First-principles data

Hf6AgSb2 in P-62m, (10-10) surface, 6.7 Å film | DFT-HSE06 | calculated band gap 0.00 eV
Zn3TlInSe6 in R3 | DFT-PBEsol | calculated band gap 0.41 eV
ordered Ga$_{2}$Se$_{0.5}$S$_{0.5}$Te$_{2}$ in Cm | DFT-HSE06 | calculated band gap 2.20 eV
MgTe in P4$_{2}$/mnm | DFT-r2SCAN | calculated band gap 3.08 eV; vs observed: MgTe (phase not stated): band gap 3.6 eV
KNa$_{2}$GaH$_{6}$ in Fm-3m | DFT-r2SCAN | calculated band gap 1.69 eV
(11-20) Nb$_{2}$CN surface in P3m1, 6.2 Å thick film | DFT-HSE06 | calculated band gap 0.00 eV
(010) ordered InGa$_{0.5}$Al$_{0.5}$S$_{3}$ surface in C2/c, 7.8 Å thick film | DFT-HSE06 | calculated band gap 1.97 eV
(010) Ti$_{7}$Nb$_{3}$ surface in C2/m, 9.2 Å thick film | DFT-HSE06 | calculated band gap 0.00 eV; vs observed: bulk Ti7Nb3 (phase not stated): band gap 0 eV (a metal, no gap)
Hf$_{4}$Bi$_{3}$Sb$_{5}$ in Fmm2 | HSE12s+SOC | calculated band gap 0.00 eV
(001) FePt$_{2}$ surface in I4$_{1}$/amd, 17.2 Å thick film | PBEsol+DMFT | calculated band gap 0.00 eV
(100) In$_{2}$Sn$_{5}$ surface in Immm, 8.4 Å thick film | DFT-r2SCAN | calculated band gap 0.00 eV
(11-20) ZrPdAg surface in P6$_{3}$/mmc, 7.1 Å thick film | HSE03 | calculated band gap 0.00 eV
CrB-type NbB | DFT-HSE06 | calculated band gap 0.00 eV; vs observed: band gap 0 eV (a metal, no gap)
V$_{2}$CoPd in P4/mmm | HSE12s | calculated band gap 0.00 eV
UNI in P4/nmm, ultrathin sheet, 1 layer thick | HSE06+D3(BJ) (remark: doubtful) | calculated band gap 1.09 eV
(100) HfCo$_{4}$As$_{2}$ surface in P4$_{2}$/mnm, 3.5 Å thick film | HISS | calculated band gap 0.00 eV
ordered Li$_{4}$Sr$_{0.5}$Ca$_{0.5}$Bi$_{2}$ in P2/m | DD-RSH-CAM | calculated band gap 0.84 eV
FeAl$_{6}$Si$_{2}$ in P-62m | DFT-HSE06 | calculated band gap 0.00 eV
ordered PdTeSe$_{0.5}$S$_{0.5}$ in P3m1, ultrathin sheet, 3L | HISS | calculated band gap 0.00 eV
Ti$_{6}$SiC$_{2}$ in P-6 | MS-PBEl | calculated band gap 0.00 eV
LaTiAlGe$_{2}$ in I-4m2 | DFT (LDA) | calculated band gap 0.00 eV
(100) BaCu$_{2}$HfSe$_{4}$ surface in I222, 12.6 Å thick film | r2SCAN+SOC | calculated band gap 1.52 eV
PtFeO$_{2}$, film, in (11-20) orientation,, approximately 8 Å thick, indexed in the ordered unit cell, with Cr on the outermost Fe sites | DFT-HSE06 | calculated band gap 0.00 eV
In2TaNbO8 in C2 | MN12-SX | calculated band gap 4.21 eV
(11-20) AuCrTe$_{2}$ surface in R-3m, 3.9 Å thick film | DFT-PBEsol | calculated band gap 0.00 eV
(10-10) Ca$_{2}$MgAg$_{3}$ surface in P-3m1, 13.0 Å thick film | DFT-HSE06 | calculated band gap 0.00 eV
(100) Cs$_{2}$NbCl$_{4}$I$_{2}$ surface in I4/mmm, 3.9 Å thick film | DFT-HSE06 | calculated band gap 0.00 eV
Ni$_{2}$AgIn$_{2}$, film, in (0001) orientation,, approximately 10 Å thick, indexed in the ordered unit cell, with Bi on the outermost In sites | DFT (LDA) | calculated band gap 0.00 eV
ordered Hg$_{0.2}$Zn$_{0.8}$S$_{0.4}$Te$_{0.6}$ in Cm | HISS+SOC | calculated band gap 1.51 eV
MgRh$_{2}$Zn$_{2}$, film, in (100) orientation,, approximately 14 Å thick, indexed in the ordered unit cell, with Cd on the outermost Zn sites | HSE12s | calculated band gap 0.00 eV
(110) ZrNiGe half-Heusler surface, 8.2 Å thick film | vdW-DF (remark: doubtful: the gap is so narrow that the bands may be crossed or inverted) | calculated band gap 0.05 eV
RuFeP$_{2}$ in Pmc2$_{1}$ | DFT-r2SCAN | calculated band gap 0.00 eV